compound; symmetry; system; experimental value; functional; mean atomic volume [Å^3/atom]
B19 MoRh; Pmma; -; -; LAK; 15.1
In2AlBAs4; Amm2; +1.5% biaxial strain in the (001) plane; -; DFT (LDA); 22.6
MnRb2I4; I4/mmm, no. 139; (001) in-plane biaxial strain of -1.5%; -; DFT-PBEsol; 40.1
In5NP3As; Imm2, no. 44; -3% [100] uniaxial strain; -; HISS+SOC; 22.9
Mg2Si (magnesium silicide); P-62m, no. 189; -; Mg2Si (Fm-3m): volume = 21.22 Å³/atom (diffraction); DFT-PBEsol; 19.3
PdTa; P4/nmm, no. 129; -; -; DFT-PBEsol; 16.1
AlGa4InSb6; P3m1, no. 156; -1.5% [11-20] uniaxial strain; -; DFT-PBEsol; 29.5
GaAlN2; R-3m; +2.4% uniaxial strain along [11-20]; -; DFT-PBEsol; 9.0
In2Ga5P7; R3m; -; -; DFT-r2SCAN; 21.8
chalcopyrite CuGaS2; I-42d; -0.75% biaxial strain in the (001) plane; unstrained CuGaS2 (I-42d): volume = 18.72 Å³/atom (diffraction); MS-PBEl; 18.8
Pb2Ge7Si; Imm2, no. 44; -; -; DFT-HSE06; 25.7
Cd5SeTe4; R3m, no. 160; -; -; r2SCAN+D3(BJ)-ATM; 33.4